Calculated properties

1. VO<sub>2</sub> (space group I4<sub>1</sub>/amd): DFT-PBEsol calculated density 4.322 g/cm^3, mean distance to the closest neighbouring atom 1.903 Å, length of lattice vector a 3.735 Å, lattice parameter c 9.137 Å, avg. NN distance at the V site (6 neighbors) 1.908 Å; vs measured: VO2 (monoclinic, P21/c): density 4.65 g/cm³ (X-ray density)
2. NaLuO<sub>2</sub> (space group I4<sub>1</sub>/amd): DFT-PBE (remark: without LO-TO splitting) highest Γ-point phonon frequency 432 cm^-1
3. Ti2TaNbN4 (space group P2/m), +1.2% shear strain between [001] and [010]: DFT (LDA) mean density of states in a window of roughly ±0.2 eV centred on E<sub>F</sub> 0.437 states/eV per atom
4. Ti<sub>2</sub>InC (space group P6<sub>3</sub>/mmc), under biaxial strain of +0.75% in the (11-20) plane: DFT-PBEsol perpendicular strain ε<sub>⊥</sub> along the (11-20) normal -0.316 %
5. NaCuNb2O6 (space group R3): DFT-PBEsol enthalpy of formation -2.2 eV/atom
6. HfV<sub>4</sub>Si<sub>3</sub> (space group I4/mcm): rev-vdW-DF2 volume 14 A^3/atom
7. GaSb (space group Pa-3): DFT-r2SCAN mean density of states in a window of roughly ±0.4 eV centred on E<sub>F</sub> 0.122 states/eV per atom
8. Zn<sub>2</sub>HfSnO<sub>6</sub> (space group R3): DFT-PBEsol hole eff. mass (directional harmonic avg.) 2.909 mₑ
9. MnCoNiGe (space group F-43m), on the lattice of MnRhNiGe: revTPSS magnetic moment per atom 1.4 μB/atom; vs measured: unstrained MnCoNiGe (alloy, Fm-3m): saturation moment per atom 1.025 μB (5 K, magnetisation isotherm to 50 kOe)
10. ordered W<sub>0.5</sub>Mo<sub>0.5</sub>O<sub>3</sub> (space group P4/n): DFT-PBEsol enthalpy of formation -2.1 eV/atom
11. Mn<sub>3</sub>Ni<sub>5</sub> (space group Im-3m): DFT-PBEsol volume 11 A^3/atom
12. PtFeNi<sub>6</sub> (space group Fm-3m): DFT-PBEsol calculated density 11.19 g/cm^3, mean distance to the closest neighbouring atom 2.511 Å, length of lattice vector a 7.101 Å, avg. NN distance at the Pt site (12 neighbors) 2.511 Å